Calculated properties

We ran DFT-r2SCAN on Mo₂Ta₂Ge₃Si₅ (Amm2, No. 38) (in the unit cell of V₂Mo₂Ge₃Si₅) and found that its calculated energy band gap is 0.0 eV.

We ran DFT-PBEsol on AuAgSn8 (C222) (+1.5% biaxial strain in the (001) plane, other dimensions held) and found that its calculated energy band gap is 0.0 eV.

When Zn₅Se₂Te₃ (Cm, No. 8) is calculated with r2SCAN0, the calculated energy band gap is 2.8 eV.

When Zn₃Cd₄BeTe₈ (Pm, No. 6) (-1% (100) biaxial strain) is calculated with DFT (LDA), the calculated energy band gap is 0.9 eV.

In experiments on In (I4/mmm), the band gap is 0 eV (a metal, no gap). We ran LAK on In (R-3m) and found that its calculated energy band gap is 0.0 eV.

When cubic perovskite cesium magnesium fluoride is calculated with DFT-PBE, the calculated energy band gap is 7.1 eV.

In the lab, unstrained Si3N4 (amorphous) shows a band gap of 5.0 eV (approximate value). We ran GFN1-xTB (tight binding) on beta-Si3N4 (P63/m) (+1.5% biaxial strain in the (0001) plane) and found that its calculated energy band gap is 4.5 eV.

We ran DFT (LDA) on SrPbZr2O6 (Pmm2) (on the lattice of CaPbZr2O6) and found that its calculated energy band gap is 3.6 eV.

When PtIrSi₂ (Pmn2₁, No. 31) (uniaxially strained by -2.25% along [010]) is calculated with DFT-PBEsol, the calculated energy band gap is 0.0 eV.

We ran WC on ScInAl2N4 (Pm) and found that its calculated energy band gap is 2.2 eV.

When In₂ScYN₄ (P2/m, No. 10) (uniaxially strained by +0.5% along [100]) is calculated with DFT-PBEsol, the calculated energy band gap is 1.8 eV.

When WMoN2 (Pmm2) (+1.5% uniaxial strain along [100], other dimensions held) is calculated with vdW-DF-cx, the calculated energy band gap is 0.0 eV.

We ran HSE06@PBE on a 2D slab of InS (indium monosulfide) (in the unit cell of InSe) and found that its calculated energy band gap is 1.7 eV.

Measurements on TiO2 (I41/amd) find a band gap of 3.2 eV (anatase). When anatase TiO2 (I41/amd) is calculated with DFT (LDA), the calculated energy band gap is 2.0 eV.

We ran DFT-PBE on Mg₃Hg₂S₄Se (R3m, No. 160) (+2% (0001) biaxial strain) and found that its calculated energy band gap is 0.3 eV.

In experiments on AlGa2N3 (alloy, P63mc), the band gap is 4.09 eV (film, photoluminescence peak). We ran HSE06@PBE on AlGa₂N₃ (Cm, No. 8) (-1.5% (001) biaxial strain) and found that its calculated energy band gap is 4.0 eV.